We ran r2SCAN meta-GGA on Ti5Mn2Pd3 in R-3m, no. 166 and found that its G is 14 GPa and its Young's modulus is 40 GPa.

When MgRh3 in Imm2, no. 44 is calculated with r2SCAN meta-GGA, the G is 93 GPa and the Young's modulus is 242 GPa.

We ran r2SCAN+rVV10 on AgZn2InSe4 in I-4 and found that its G is 20 GPa and its Young's modulus is 55 GPa.

When ScCoPdIn in F-43m, no. 216 is calculated with r2SCAN meta-GGA, the G is 61 GPa and the Young's modulus is 157 GPa.

When BaCoO2 in C2, no. 5 is calculated with r2SCAN meta-GGA, the G is 32 GPa and the Young's modulus is 84 GPa.

We ran r2SCAN+rVV10 on Ac2MgAgSbAs2 in R3m, no. 160 and found that its G is 32 GPa and its Young's modulus is 83 GPa.

When Cr2O(PO4) in C2/c is calculated with r2SCAN+U, the G is 80 GPa and the Young's modulus is 207 GPa.

When LiNiO2 in I41/amd is calculated with r2SCAN+U, the G is 87 GPa and the Young's modulus is 216 GPa.

When Fe2Se3 in C2/c, no. 15 is calculated with r2SCAN meta-GGA, the G is 12 GPa and the Young's modulus is 30 GPa.

We ran r2SCAN meta-GGA on La3V4O12 in P21/m, no. 11 and found that its G is 97 GPa and its Young's modulus is 249 GPa.

When K3Na(SeS)(CO3) in P1, no. 1 is calculated with r2SCAN meta-GGA, the G is 12 GPa and the Young's modulus is 30 GPa.

When ScIrZnGa in F-43m, no. 216 is calculated with r2SCAN meta-GGA, the G is 23 GPa and the Young's modulus is 64 GPa.

When ZrTi3Mn6Co2 in P3m1, no. 156 is calculated with r2SCAN meta-GGA, the G is 76 GPa and the Young's modulus is 185 GPa.

We ran r2SCAN+U+rVV10 on TlFeI3 in Pnma, no. 62 and found that its G is 12 GPa and its Young's modulus is 31 GPa.

When Ti4Fe3Zn5 in P-6m2, no. 187 is calculated with r2SCAN meta-GGA, the G is 71 GPa and the Young's modulus is 179 GPa.

When Mg3InN3 in P2/m, no. 10 is calculated with r2SCAN meta-GGA, the G is 62 GPa and the Young's modulus is 159 GPa.

We ran r2SCAN meta-GGA on MnCr5N3 in Cm and found that its G is 113 GPa and its Young's modulus is 266 GPa.

We ran r2SCAN+rVV10 on In2UO6 in P321, no. 150 and found that its G is 47 GPa and its Young's modulus is 128 GPa.

When Fe4Ir3Ga in P-6m2 is calculated with r2SCAN meta-GGA, the G is 95 GPa and the Young's modulus is 247 GPa.

We ran r2SCAN meta-GGA on hexagonal TaB2 and found that its G is 205 GPa and its Young's modulus is 507 GPa. In experiments on TaB2 (P6/mmm), the shear modulus is 228 GPa (powder) and the Young's modulus is 550 GPa.

When YScO3 in Pnma, no. 62 is calculated with r2SCAN meta-GGA, the G is 89 GPa and the Young's modulus is 230 GPa.

We ran r2SCAN meta-GGA on pentlandite-type Co9Se8 and found that its G is 47 GPa and its Young's modulus is 108 GPa.

When LiCoTe in F-43m is calculated with r2SCAN meta-GGA, the G is 16 GPa and the Young's modulus is 43 GPa.

When Tl4SnS3 in Pna21, no. 33 is calculated with r2SCAN+rVV10, the G is 11 GPa and the Young's modulus is 28 GPa.